Calculations on Sr4Nb2O9 (space group P21/c) with HSEsol yield a formation energy per atom of -3.1 eV per atom. Calculations on Sc3Sn (space group No. 194) with r²SCAN yield a formation energy per atom of -0.5 eV per atom. Calculations on AlAs2In (space group No. 160) with r²SCAN yield a formation energy per atom of -0.5 eV per atom. Calculations on P3Sc7 (space group No. 186) with r²SCAN+rVV10 yield a formation energy per atom of -1.1 eV per atom. Calculations on BiCaLi (space group No. 62) with HSE06 yield a formation energy per atom of -0.9 eV per atom. With r²SCAN, we obtain for CoTc8 (space group No. 139) a formation energy per atom of 0.1 eV per atom. Calculations on P2SrZr (space group No. 166) with HSEsol yield a formation energy per atom of -1.4 eV per atom. Calculations on Al2Ca3O6 (space group No. 167) with r²SCAN yield a formation energy per atom of -3.2 eV per atom. Experiment gives Al2Ca3O6 (amorphous) a formation enthalpy of -848 kcal/mol (298 K, glass). With r²SCAN, we obtain for Cs6PRb (space group No. 15) a formation energy per atom of -0.1 eV per atom. Calculations on Al2O7Si2 (space group No. 15) with r²SCAN yield a formation energy per atom of -3.1 eV per atom. In experiments on Al2O7Si2 (metakaolinite), the formation enthalpy is -792.7 kcal/mol (298 K). With optB86b-vdW, we obtain for H2Sr2Te (space group No. 164) a formation energy per atom of -1.0 eV per atom. Calculations on MgTc (space group Pm-3m) with LDA yield a formation energy per atom of 0.7 eV per atom. Calculations on pyrite-type RhTe2 with r²SCAN+rVV10 yield a formation energy per atom of -0.5 eV per atom. With r²SCAN, we obtain for NiPr (space group No. 63) a formation energy per atom of -0.2 eV per atom. Experimentally, it has a formation enthalpy of -56.2 kJ/mol (298 K, high temperature calorimetry). Calculations on FeO4W (space group No. 2) with r²SCAN+U yield a formation energy per atom of -2.0 eV per atom. In experiments on FeO4W (P2/c), the formation enthalpy is -1155 kJ/mol, or -1.9951 eV/atom (298 K). Calculations on Bi5O12Rh2 (space group No. 12) with r²SCAN yield a formation energy per atom of -1.1 eV per atom. With r²SCAN, we obtain for Ge3Y5 (space group No. 193) a formation energy per atom of -0.9 eV per atom. Measurements on it find a formation enthalpy of -719 kJ/mol (give or take 0.052, at 298 K). Calculations on CPbTh2 (space group No. 166) with r²SCAN yield a formation energy per atom of -0.5 eV per atom. With r²SCAN+U, we obtain for K4Ni3O6 (space group No. 1) a formation energy per atom of -1.3 eV per atom. With r²SCAN, we obtain for As4Be2PbSi (space group No. 82) a formation energy per atom of -0.2 eV per atom. Calculations on In4Li3Y (space group No. 119) with r²SCAN+rVV10 yield a formation energy per atom of -0.4 eV per atom. With HSE06, we obtain for Mg6S5Se (space group No. 12) a formation energy per atom of -1.6 eV per atom. With r²SCAN, we obtain for LuMn2 (space group No. 63) a formation energy per atom of -0.1 eV per atom. Calculations on Cu2GeSTe2 (space group No. 36) with r²SCAN yield a formation energy per atom of -0.2 eV per atom.